With r2SCAN0, we obtain for haydeeite (Cu$_{3}$Mg(OH)$_{6}$Cl$_{2}$) a volume per atom of 10.7 Å³ per atom. Experimentally, it has a volume of 10.88 Å³/atom (293 K, diffraction).
With r²SCAN, we obtain for rhombohedral Zn$_{2}$In$_{2}$S$_{5}$ (R3m) a volume per atom of 22.1 Å³ per atom. As measured, it has a volume of 22.00 Å³/atom (diffraction).
Calculations on orthorhombic LaRh (Cmcm) with vdW-DF2 yield a volume per atom of 26.4 Å³ per atom.
Calculations on orthorhombic osmium sesquisilicide (Pbcn) with r2SCAN0 yield a volume per atom of 13.7 Å³ per atom. Experiment gives Os2Si3 (Pbcn) a volume of 13.74 Å³/atom (diffraction).
With r²SCAN, we obtain for Pd2Ga (Pnma) a volume per atom of 14.7 Å³ per atom. Experimentally, Pd2Ga (Pnma) has a volume of 14.43 Å³/atom (295 K, diffraction).
Calculations on cubic YAg (Pm-3m) with r2SCAN+D3 yield a volume per atom of 23.3 Å³ per atom. Experimentally, YAg (Pm-3m) has a volume of 23.70 Å³/atom (diffraction).
With MACE-MPA-0 (a learned potential that was trained on PBE), at its own relaxed structure and not DFT's, we obtain for rock-salt sodium bromide (Fm-3m) a volume per atom of 27.6 Å³ per atom. In the lab, it shows a volume of 26.64 Å³/atom (diffraction).
With r2SCAN+D3, we obtain for Tm2CdS4 (Fd-3m) a volume per atom of 24.2 Å³ per atom.
With r²SCAN, we obtain for tetragonal cobalt(II) antimonate (P4$_{2}$/mnm) a volume per atom of 11.3 Å³ per atom. Experimentally, it has a volume of 11.14 Å³/atom (diffraction).
With vdW-DF3-opt2, we obtain for C15 ZrCr$_{2}$ (Fd-3m) a volume per atom of 14.8 Å³ per atom. Experiment gives ZrCr2 (Fd-3m) a volume of 15.65 Å³/atom (diffraction).
Calculations on tetragonal strontium molybdate(VI) with AM05 yield a volume per atom of 14.7 Å³ per atom. Experiment gives it a volume of 14.71 Å³/atom (diffraction).
With vdW-DF2, we obtain for rock-salt rubidium chloride (Fm-3m) a volume per atom of 37.2 Å³ per atom. Measurements on it find a volume of 35.60 Å³/atom (diffraction).
Calculations on tetragonal NbIr (P4/mmm) with r2SCAN+D3 yield a volume per atom of 15.6 Å³ per atom. Experiment gives it a volume of 15.68 Å³/atom (diffraction).
With GGA-PBE, we obtain for Bi2Ga4O9 (Pbam) a volume per atom of 13.6 Å³ per atom. In the lab, it shows a volume of 12.96 Å³/atom (diffraction).
Calculations on monoclinic Bi$_{4}$O$_{3}$(BO$_{3}$)$_{2}$ (P2$_{1}$/c) with PBE0 yield a volume per atom of 13.8 Å³ per atom. When it is measured, the volume is 13.55 Å³/atom (diffraction).
Calculations on HgF2 (Fm-3m) with PET-MAD (a learned potential that was trained on r2SCAN), at its own relaxed structure and not DFT's yield a volume per atom of 14.2 Å³ per atom. Experiment gives it a volume of 14.17 Å³/atom (diffraction).
With LDA, we obtain for BaPd(IO3)4 (P1) a volume per atom of 14.8 Å³ per atom. In experiments on it, the volume is 16.60 Å³/atom (293 K, diffraction).
Calculations on Pb2MnO4 (P-421c) with AM05 yield a volume per atom of 15.1 Å³ per atom. Experimentally, it has a volume of 14.98 Å³/atom (diffraction).
With BEEF-vdW, we obtain for cubic perovskite barium metastannate a volume per atom of 14.7 Å³ per atom. In experiments on it, the volume is 13.87 Å³/atom (diffraction).
With r2SCANh, we obtain for CsCl-type ammonium chloride (P-43m) a volume per atom of 9.4 Å³ per atom.
With revPBE+D3, we obtain for 2-manganese tetraphosphide (P-1) a volume per atom of 13.8 Å³ per atom. Experiment gives it a volume of 14.61 Å³/atom (diffraction).
With revPBE, we obtain for inverse spinel ferrous orthotitanate (Imma) a volume per atom of 11.1 Å³ per atom. As measured, Fe2TiO4 (Fd-3m) has a volume of 11.14 Å³/atom (diffraction).
With BLYP, we obtain for orthorhombic YFeO3 (Pnma) a volume per atom of 11.8 Å³ per atom. In experiments on it, the volume is 11.19 Å³/atom (diffraction).
Calculations on Ca5(BO3)3F (Cm) with B3LYP yield a volume per atom of 12.9 Å³ per atom. When it is measured, the volume is 12.59 Å³/atom (diffraction).